Computed values

At the r2SCAN level, In1 La1 Mg1 Sc1 in No. 216 shows an electron-phonon coupling constant λ of 0.289 and an electrons' mean free path at 300 K of 4.102 nm.
At the PBEsol level, Al3 Cu2 Ni1 in No. 74 shows a volume of 14.4 Å³ per atom.
At the optB88-vdW level, Cs1 F6 Ge1 Li1 in No. 149 (-1.5% biaxial strain in the (0001) plane) shows an energy relative to the unstrained cell of 1.401 meV/atom and a mean in-plane stress, positive in tension of -0.893 GPa.
At the BLYP level, Al2 B1 In1 Sb4 in No. 82 (remark: doubtful: it includes the strain energy of another functional's geometry) shows a formation energy of -0.03 eV per atom.
According to HSE03+SOC, Br2 Cs1 F1 Sn1 in No. 11 has a volume of 33.2 Å³ per atom.
According to PBEsol, iron monoaluminide (FeAl) in No. 74 (at 6 GPa) has a density of states within about 0.2 eV of the Fermi level of 0.791 states/eV per atom, a mean Fermi velocity of 1.785 10⁵ m/s and a largest spin moment on one atom of 0.000 μB. Experimentally, FeAl (Pm-3m) at ambient pressure has an ordered moment of 0 μB (for Fe).
At the PBEsol level, C40 tantalum digermanide shows a formation energy of -0.32 eV per atom.
According to GFN1-xTB (tight binding), Ge1 Si1 Sn2 in No. 25 (-1.5% uniaxial strain along [010]) has a volume of 27.5 Å³ per atom.
At the TASK level, Ag1 S4 Sn2 Y1 in No. 10 (+2% uniaxial strain along [001]) shows a calculated smallest direct gap of 1.635 eV.
According to PBEsol, MgCaTe2 in P4/mmm has a bulk modulus of 44 GPa.
At the HSE06 level, Ga1 In2 N6 Sc3 in No. 156 shows a calculated smallest direct gap of 2.271 eV.
At the r2SCAN level, Li4 Pb1 Sb2 in No. 166 shows a calculated smallest direct gap of 1.373 eV.
According to LDA, Ba2 Cd1 O3 in No. 164 has an electron effective mass of 0.33 electron masses.
At the HSE06 level, hcp elemental silver in No. 194 (+2% biaxial strain in the (11-20) plane) shows a volume of 18.1 Å³ per atom. Measurements on unstrained Ag (P63/mmc) find a volume of 17.81 Å³/atom (diffraction).
At the PBEsol level, As3 Ga2 In2 P1 in No. 156 (+3.6% uniaxial strain along [0001]) shows a volume of 25.2 Å³ per atom.
According to MS-PBEl, LiAg3O2 in Pn-3m has a volume of 14.8 Å³ per atom. Measurements on LiAg3O2 (Ibam) find a volume of 14.10 Å³/atom (diffraction).
According to PBEsol, Ag1 Ga4 In1 Se4 Te4 in No. 111 has an elastic Debye temperature of 188.6 K.
At the HSE06 level, Se6 Sn2 Zr1 in No. 12 (remark: doubtful: it includes the strain energy of another functional's geometry) shows a formation energy of -0.73 eV per atom.
At the SevenNet-0 (machine-learned potential) level, Ba1 In2 Pt2 in No. 139 shows a volume of 25.0 Å³ per atom.
At the BEEF-vdW level, Al3 In9 Ru4 in No. 1 (+2.4% biaxial strain in the (001) plane, other dimensions held) (remark: doubtful: the gap is so narrow that the bands may be crossed or inverted) shows a calculated band gap of 0.05 eV.
According to rVV10, W3MoS3Se5 in P3m1 (+2% biaxial strain in the (0001) plane, other dimensions held) has a lowest optical phonon at the zone centre (negative if imaginary) of 13.97 cm⁻¹.
At the LDA level, rock-salt zirconium monocarbide (+3% biaxial strain in the (110) plane) shows a density of states within about 0.2 eV of the Fermi level of 0.156 states/eV per atom, a mean Fermi velocity of 5.465 10⁵ m/s, an energy relative to the unstrained cell of 35.72 meV/atom and a mean in-plane stress, positive in tension of 14.49 GPa.
According to HSE06, O9 Sn1 Sr3 Ti2 in No. 164 has a formation energy of -2.93 eV per atom.
According to PBEsol, C1 Mo1 Ti2 in No. 12 has a calculated band gap of 0.00 eV.